As measured, CsO (Immm) has a volume of 26.11 Å³/atom (diffraction). When CsO in Cmce, orthorhombic is calculated with LDA, the volume is 23.9 Å³ per atom.

We ran OFR2 on SrMgGaGe2 in I-4m2, tetragonal and found that its volume is 21.9 Å³ per atom.

We ran r2SCAN+rVV10 on Fe3RuGa12 in Amm2 and found that its mean electron mass is 0.90 electron masses.

We ran optB86b-vdW on Y3PtZn2 in P-3m1, trigonal (using the Sc3PtZn2 cell parameters) and found that its density of states within about 0.2 eV of the Fermi level is 0.589 states/eV per atom.

We ran r2SCAN on CrS in P63/mmc, hexagonal (remark: not the ground state) and found that its calculated band gap is 0.00 eV.

We ran r2SCAN+D3(BJ) on ScY2Ga2N5 in R3m and found that its calculated smallest direct gap is 1.885 eV.

When LaCN2Br in P21/m, monoclinic (using the LaCN2Cl cell parameters) is calculated with r2SCAN+rVV10, the calculated smallest direct gap is 4.007 eV.

We ran r2SCAN on Sr8Sb3As in Amm2, orthorhombic and found that its energy of formation is -1.05 eV per atom.